DFT results

monoclinic Bi2Sb2Se3Te3 (Cm); LDA (remark: doubtful: the gap is so narrow that the bands may be crossed or inverted); calculated VBM–CBM gap 0.14 eV
Ca2PbSnF8 (P4mm); HSE06@PBE; calculated VBM–CBM gap 4.19 eV
BaPbSn2O6 (Amm2), +0.8% biaxial strain in the (001) plane; PW91; calculated VBM–CBM gap 0.54 eV
SrBaTi2O6 (P4/mmm), -1% biaxial strain in the (001) plane; PBEsol; calculated VBM–CBM gap 1.82 eV [measured: SrBaTi2O6 (alloy, Pm-3m): band gap = 3.46 eV (film, optical absorption edge)]